Q: What does r2SCAN give for B2 Ca3 N4 (Immm) (no spin)?
A: The E<sub>form</sub> is -1.27 eV atom⁻¹.
In experiments on B2 Ca3 N4 (phase not stated), the formation enthalpy is -1062.1 kJ/mol (298 K, oxide melt solution calorimetry).

Task: estimate the PBE result for Cu4 Gd1 In1 (F-43m).
Answer: maximum local magnetic moment 6.95 μB, saturation magnetization 0.00 T, Fermi-level spin polarization magnitude 0.0 % and ferromagnetic stabilization energy relative to the lowest competing magnetic order -2 meV per magnetic atom
As measured, it has an ordered moment of 6.9 μB (for Gd, 2 K, hot-neutron powder diffraction).

Task: estimate the r2SCAN result for Ba7 Gd2 O10 (R-3m).
Answer: E<sub>form</sub> -2.99 eV atom⁻¹

Task: estimate the r2SCAN result for Be2 Re2 Si1 (I4/mmm).
Answer: average volume per atom 11.9 Å3/atom

Q: What does r2SCAN give for Cu1 Ga3 Ir2 Th3 (P-62m)?
A: The computed bandgap is 0.00 eV.

Task: estimate the r2SCAN+rVV10 result for Ag1 Se4 Tl2 V1 (Fddd).
Answer: crystallographic density D<sub>x</sub> 6.68 g cm⁻³, signed distance to the hull of all other phases (positive above) -4 meV/atom and atomization energy per atom 3.51 eV atom⁻¹

Q: What does r2SCAN+rVV10 with independent particles and HSE06's gap, at 589 nm give for Cl1 I1 Pb1 (P4/nmm) (gap: HSE06, wavelength: 589, thickness: 500)?
A: The refractive index n at 589 nm (below the direct band gap) is 2.72 and the birefringence at 589 nm (if below the direct band gap) is 0.125.

Task: estimate the PBE result for CaCu2GeSe4 (I-42m).
Answer: net magnetic moment μ 0.00 μB per atom

Q: What does PBE give for ErRuSn (Imm2)?
A: The E<sub>form</sub> is -0.53 eV atom⁻¹.

Q: What does r2SCAN give for B3 Lu1 O6 (R3)?
A: The crystallographic density D<sub>x</sub> is 6.36 g cm⁻³ and the atomization energy per atom is 6.83 eV atom⁻¹.

Q: What does r2SCAN give for beta-Mg<sub>2</sub>P<sub>2</sub>O<sub>7</sub>?
A: The net magnetic moment μ is 0.00 μB per atom.

Q: What does HSE06 give for Ba5 I4 Te3 (C2/m)?
A: The computed minimum direct band gap is 2.85 eV.

Q: What does r2SCAN give for Al1 P1 Se1 Zn1 (Pmn2<sub>1</sub>)?
A: The average volume per atom is 22.5 Å3/atom.

Q: What does r2SCAN give for Cs2Hg5Br2Cl10 (C2/m)?
A: The E<sub>form</sub> is -1.10 eV atom⁻¹.

Task: estimate the PBE result for Ag2 Hg1 I2 S1 (Cmc2<sub>1</sub>).
Answer: net magnetic moment μ 0.00 μB per atom

Task: estimate the r2SCAN result for Co1 Cs3 Cu1 O5 (P-1).
Answer: crystallographic density D<sub>x</sub> 4.52 g cm⁻³ and atomization energy per atom 3.75 eV atom⁻¹

Q: What does HSE06 give for As5 Cs2 K3 Zn5 (Amm2)?
A: The computed minimum direct band gap is 1.17 eV.

Q: What does PBE give for Br3 Cs1 Sr1 (Pnma)?
A: The E<sub>form</sub> is -2.04 eV atom⁻¹.

Q: What does r2SCAN+rVV10 give for KMg2Zn2P3 (R-3m)?
A: The crystallographic density D<sub>x</sub> is 3.04 g cm⁻³, the signed distance to the hull of all other phases (positive above) is -27 meV/atom and the atomization energy per atom is 2.97 eV atom⁻¹.

Q: What does PBE give for Be1 Fe1 Ni1 Si1 (P4/nmm)?
A: The net magnetic moment μ is 0.00 μB per atom.

Task: estimate the r2SCAN result for Fe1 Li4 Pd5 (P4/mmm).
Answer: maximum local magnetic moment 3.41 μB, saturation magnetization 0.00 T, Fermi-level spin polarization magnitude 0.0 % and ferromagnetic stabilization energy relative to the lowest competing magnetic order -12 meV per magnetic atom

Q: What does PBE give for B2 K3 O12 Ta3 (P-62m)?
A: The crystallographic density D<sub>x</sub> is 5.39 g cm⁻³, the signed distance to the hull of all other phases (positive above) is -18 meV/atom and the atomization energy per atom is 6.49 eV atom⁻¹.
When it is measured, the density is 5.61 g/cm³ (single crystal, measured density).

Q: What does r2SCAN give for LaFe4P12 (Im-3)?
A: The crystallographic density D<sub>x</sub> is 5.13 g cm⁻³, the signed distance to the hull of all other phases (positive above) is -2 meV/atom, the atomization energy per atom is 4.28 eV atom⁻¹ and the DOS(E<sub>F</sub>) is 0.41 per eV per atom.
In experiments on it, the density is 5.08 g/cm³ (X-ray density, X-ray diffraction).

Q: What does r2SCAN give for rhombohedral Th<sub>2</sub>Fe<sub>7</sub>?
A: The computed bandgap is 0.00 eV.

Task: estimate the PBE result for Al1 K1 O4 Pb1 (I-4).
Answer: E<sub>form</sub> -1.73 eV atom⁻¹

Task: estimate the HSE06 result for Ca1 N2 Th1 (I4<sub>1</sub>/amd).
Answer: E<sub>form</sub> -1.47 eV atom⁻¹

Task: estimate the HSE06 result for Bi3 Br1 S4 (C2/m).
Answer: computed minimum direct band gap 1.42 eV

Task: estimate the PBE result for Ir4 Os4 Ru1 (I4/mmm).
Answer: net magnetic moment μ 0.00 μB per atom

Q: What does r2SCAN+U give for Cr1 Fe3 O6 (C2)?
A: The computed minimum direct band gap is 2.00 eV.

Task: estimate the PBEsol+DMFT at 600 K, paramagnetic result for MnGa2O4 (Fd-3m).
Answer: largest DMFT instantaneous local moment m<sub>inst</sub> along the spin quantisation axis 4.85 μB, maximum persistent local magnetic moment along one axis in the paramagnetic state (DMFT) 4.8 μB and computed energy gap of the paramagnetic state from dynamical mean-field theory 3.6 eV

Q: What does r2SCAN+rVV10 give for Cs2 Hf1 O3 (Cmcm)?
A: The crystallographic density D<sub>x</sub> is 5.44 g cm⁻³, the signed distance to the hull of all other phases (positive above) is 109 meV/atom and the atomization energy per atom is 5.45 eV atom⁻¹.

Task: estimate the PBE+U result for O7 P2 V1 (P2<sub>1</sub>/c) (remark: the magnetic order is undecided).
Answer: net magnetic moment μ 0.10 μB per atom